Computed values

[r2SCAN+D3(BJ)] MgSrAsI [R3̄m]: density = 4.114 g/cm^3, mean nearest-neighbour (NN) spacing = 2.954 angstrom, lattice constant a = 4.461 angstrom, mean Mg-site bond distance (CN = 4) = 2.694 angstrom
[PBEsol] GaCuSr [P4/nmm]: bulk elastic modulus = 40 GPa
[PBEsol] SnRbP [R3m]: minimum optical phonon frequency ω_min at the Γ point (imaginary modes negative) = 73.40 cm-1
[BLYP] strontium indate (SrIn₂O₄) [Fd3̄m]: calculated energy band gap = 1.9 eV [experimental value: SrIn2O4 (orthorhombic, Pnma): band gap = 3.67 eV (powder, diffuse reflectance)]
[PBEsol] ordered Ta₀.₅Nb₀.₅Cr₂C₂N [Imm2]: volume per atom = 9 Å³/atom
[r2SCAN] GaSc4InN6 [P3m1]: directionally averaged hole effective mass (harmonic mean) = 0.516 m₀
[r2SCAN] Mo₃NbTaHf [Cmm2], on the lattice of TiTaNbMo3: mean nearest-neighbour (NN) spacing = 2.714 angstrom, mean Hf-site bond distance (CN = 14) = 2.987 angstrom
[AFQMC] BiPTe₂Br₂ [Pm]: energy of cohesion = 2.553 eV/atom